First-principles data

Within MS-PBEl, YScCS (R3m) is found to have a volume of 17.4 Å³/atom.
AlB2-type YSi2 (+1.6% strain applied along the [0001] axis) was studied in DFT (PBEsol), where its volume equals 18.8 Å³/atom. In experiments on unstrained YSi2 (P6/mmm), the volume is 17.53 Å³/atom (diffraction).
antiperovskite Sr3NSb (Pm-3m) (-2% (001) biaxial strain) was studied in GAM, where its volume equals 28.6 Å³/atom.
ZrTiV10 (C2/m) was studied in DFT (PBEsol), where its volume equals 14.0 Å³/atom.
Mg2TiO4 (Pbam) was studied in PET-MAD-S 1.6 (machine-learned potential), where its volume equals 10.2 Å³/atom.
TaCr2Mn (F-43m) was studied in DFT (LDA), where its volume equals 12.2 Å³/atom.
Within hybrid DFT (HSE06), RaS2 (C2/c) is found to have a volume of 32.0 Å³/atom.
Within PET-OMat-S (machine-learned potential), In4NAs3 (R3m) is found to have a volume of 26.1 Å³/atom.